## Au2ZnSiSe2Te2 [C2]
PBE0 results
mean atomic volume: 26.8 Å³/atom

## trigonal CsPO₂ [P3₁21]
HSE06 results
mean atomic volume: 24.5 Å³/atom

## orthorhombic germyl chloride (GeH₃Cl) [Cmc2₁], under biaxial strain of +2% in the (001) plane
r²SCAN+D3(BJ) results
mean atomic volume: 16.3 Å³/atom

## cubic ordered Mo₀.₃₇₅W₀.₆₂₅ [Im-3m]
HSE03+SOC results
mean atomic volume: 15.7 Å³/atom

## tetragonal Cu₂Fe₅Cr [I4/mmm]
MACE-MPA-0 (machine-learned potential) results
mean atomic volume: 11.7 Å³/atom

## monoclinic CoMoNb [P2/m]
SevenNet-0 (machine-learned potential) results
remark: doubtful: it relaxed to a cell whose proportions differ from the given one's by over 8%
mean atomic volume: 14.9 Å³/atom

## orthorhombic Pd₄V₃Ta [Pmm2]
r2SCAN results
mean atomic volume: 14.8 Å³/atom

## orthorhombic SnIn₃Ag₂Zr₂ [Fmmm]
r2SCAN results
mean atomic volume: 20.8 Å³/atom

## Rb2O8IBr [I-4m2], at 5 GPa
SG4 results
mean atomic volume: 16.7 Å³/atom

## tetragonal Au₄NbMg₃ [P4/mmm]
BLYP results
mean atomic volume: 18.6 Å³/atom

## orthorhombic Ni₃B₂ [Immm], -1% uniaxial deformation along [001]
PET-OMat-S (machine-learned potential) results
mean atomic volume: 8.5 Å³/atom

## monoclinic V₂Nb₂Si₃ [C2/m]
HSE12s+SOC results
mean atomic volume: 14.3 Å³/atom

## tetragonal Sn₃Ag₄Ba₂As [P-4m2]
r2SCAN results
mean atomic volume: 26.2 Å³/atom

## rhombohedral CoOsZr₂ [R-3m], under biaxial strain of -3% in the (110) plane
PBEsol results
remark: not the ground state
mean atomic volume: 16.0 Å³/atom

## tetragonal Hf₂Ge [I4/mcm], -3% uniaxial deformation along [110]
PBEsol results
mean atomic volume: 18.5 Å³/atom

## monoclinic C₆H₈N₂O₂ [P2₁/c]
r²SCAN+D3(BJ) results
mean atomic volume: 8.4 Å³/atom
experiment: volume = 8.64 Å³/atom (173 K, diffraction)

## orthorhombic Al₆Ru₂Mo [Fmmm], under biaxial strain of -0.5% in the (001) plane
SevenNet-l3i5 (machine-learned potential) results
mean atomic volume: 14.4 Å³/atom

## tetragonal NbPb₂ScO₆ [P4/mmm]
PBEsol results
mean atomic volume: 13.3 Å³/atom

## tetragonal Mn₂KS₂ [I4/mmm]
PET-OMat-S (machine-learned potential) results
mean atomic volume: 17.8 Å³/atom

## cubic TaB₁₂ [Fm-3m]
r2SCAN results
mean atomic volume: 7.6 Å³/atom

## triclinic C₉H₈BrNO [P-1], at p = 6 GPa
r²SCAN+D3(BJ) results
mean atomic volume: 8.1 Å³/atom
experiment: C9H8BrNO (P-1) at ambient pressure: volume = 10.67 Å³/atom (298 K, diffraction)

## Mg6GeO8 [Fm-3m]
rigid-ion Morse (force field) results
mean atomic volume: 10.1 Å³/atom

## orthorhombic ordered InP₀.₂As₀.₈ [Imm2]
PET-OMat-S (machine-learned potential) results
mean atomic volume: 29.0 Å³/atom

## rhombohedral WAu₂Se [R-3m]
PBEsol results
mean atomic volume: 19.5 Å³/atom